Within PET-OMat-S (machine-learned potential), CaAu4In2Sn (space group R-3m) is found to have a bulk elastic modulus of 59 GPa.
NiRuIrSi3 (space group Pm) was studied in MACE-MPA-0 (machine-learned potential), where its bulk elastic modulus equals 169 GPa.
Within hybrid DFT (HSE06), C10H14FeN4O12 (space group P-1) is found to have a largest atomic spin magnetic moment of 3.608 μ_B.
Within DFT (PBEsol), WRuCu (space group I4mm) (-1% biaxial strain in the (110) plane) is found to have an atomic volume of 13.4 Å³ per atom.
Within hybrid DFT (HSE06), HfNa2Cs2Se4 (space group C222) is found to have a calculated minimum direct band gap of 3.657 eV.
AlScLa2O6 (space group P-6m2) was studied in hybrid DFT (HSE06), where its atomic volume equals 17.5 Å³ per atom.
hexagonal WC was studied in BEEF-vdW, where its D(E) averaged from about 0.2 eV below to about 0.2 eV above E_F equals 0.143 states/eV per atom and its energy per atom referenced to the P4/nmm structure equals -420.4 meV per atom.
Ti3YN4 (space group P6_3/mmc) (cell parameters taken from YHf3N4) was studied in DFT (r2SCAN), where its C33 equals 312.9 GPa, its C44 equals 92.04 GPa, its Poisson's ratio from the Hill-averaged bulk and shear moduli equals 0.179, its aggregate compressional wave velocity V_P equals 7.312 km s⁻¹, its v_t (polycrystal) equals 4.573 km s⁻¹ and its Debye characteristic temperature from elastic data equals 650.9 K.
Within DFT (PBEsol), Ga5ScN6 (space group Pmm2) is found to have an effective mass of electrons of 0.22 m_0.
Sn2GePb (space group P-6m2) was studied in MS2 (remark: doubtful: it includes the strain energy of another functional's geometry), where its formation energy from the elements equals 0.16 eV atom⁻¹.
Within hybrid DFT (HSE06), Pd4Mo4VTi3 (space group P-1) (remark: doubtful: it includes the strain energy of another functional's geometry) is found to have a formation energy from the elements of -0.42 eV atom⁻¹.
Within DFT (PBEsol), In4BNSb4 (space group R3m) is found to have a formation energy from the elements of 0.34 eV atom⁻¹.
Within GLLB-SC, GaCd2LiS4 (space group I-4) (ε_biax = +3% in the (001) plane) is found to have an effective mass of electrons of 0.24 m_0.
InN (space group F-43m) ([110]–[001] shear strain: +2.25%) was studied in DFT (PBEsol), where its energy relative to the unstrained structure equals 1.924 meV per atom and its shear stress equals 1.782 GPa.
Within hybrid DFT (HSE06), InScLa2O6 (space group P2_1/c) (3 GPa) is found to have a calculated energy band gap of 5.39 eV.
Ba3SnBr2 (space group Immm) was studied in PET-OMat-S (machine-learned potential), where its atomic volume equals 42.5 Å³ per atom.
Within DFT (PBEsol), Mn3Zr5 (space group P4/mmm) is found to have an atomic volume of 17.1 Å³ per atom.
Within DFT (r2SCAN), Ag2Pd9Cr (space group P4/mmm) (AFM stacking of FM (110) layers) is found to have a D(E) averaged from about 0.4 eV below to about 0.4 eV above E_F of 1.015 states/eV per atom, a largest atomic spin magnetic moment of 3.399 μ_B and a ΔE vs. ferromagnetic start of -77.70 meV per Cr atom.
Within DFT (r2SCAN), GaCa2BaO4F (space group I4/mcm) (cell parameters taken from BaSr2GaO4F) (remark: doubtful) is found to have a hole eff. mass (directional harmonic avg.) of 2.468 m_0.
AgIr (space group Pm-3m) was studied in DFT-LDA, where its formation energy from the elements equals 0.78 eV atom⁻¹.
Within r²SCAN+D3(BJ), C2H8Cl2N4S2Zn (space group P-1) (remark: doubtful) is found to have a hole eff. mass (directional harmonic avg.) of 4.482 m_0.
Within vdW-DF-C09, Nb2Ti2CN (space group P3m1) (remark: doubtful: it includes the strain energy of another functional's geometry) is found to have a formation energy from the elements of -1.02 eV atom⁻¹.
Within PET-OMat-S (machine-learned potential), V4Ti3Nb2 (space group P-3m1) is found to have an atomic volume of 15.8 Å³ per atom.
Within r²SCAN+rVV10, Al4Ni2Mn (space group R-3m) (remark: doubtful) is found to have an atomic volume of 13.4 Å³ per atom.
Within DFT (PBEsol), Cu2BaO2 (space group I4_1/amd) (ε_biax = +3% in the (001) plane) is found to have an atomic volume of 16.7 Å³ per atom. When unstrained Cu2BaO2 (I41/amd) is measured, the volume is 16.48 Å³/atom (diffraction).
Within DFT (PBEsol), CoIr4Ru3 (space group Amm2) (+3% axial strain in the [100] direction) is found to have a D(E) averaged from about 0.2 eV below to about 0.2 eV above E_F of 1.101 states/eV per atom, an energy relative to the unstrained structure of 16.14 meV per atom and a uniaxial stress (tension positive) of 12.47 GPa.
YZrCo2 (space group P4/mmm) was studied in PBEsol+DMFT, where its largest local d moment surviving at long times in the paramagnet equals 0.388 μ_B, its max. instantaneous d moment equals 1.470 μ_B and its quasiparticle mass enhancement 1/Z equals 1.659.
Ni4Ti3Ge4 (space group Immm) (ε_biax = +0.5% in the (001) plane) was studied in PET-OMat-S (machine-learned potential), where its atomic volume equals 14.1 Å³ per atom.
Within rVV10, Ga2AlN3 (space group P3m1) (+2% biaxial strain in the (0001) plane) is found to have a calculated energy band gap of 2.23 eV. Experiment gives Ga2AlN3 (alloy, P63mc) a band gap of 4.09 eV (film, photoluminescence peak).
Al5NAs2Sb2 (space group Cm) (0.5 GPa) was studied in DFT (r2SCAN), where its D(E) averaged from about 0.2 eV below to about 0.2 eV above E_F equals 0.064 states/eV per atom.
Ir2Ru4Mn3Hf3 (space group P4/mmm) was studied in r²SCAN+rVV10, where its calculated energy band gap equals 0.00 eV.
Within PBEsol+DMFT, V2MgB6 (space group P6/mmm) is found to have a calculated energy band gap of 0.00 eV.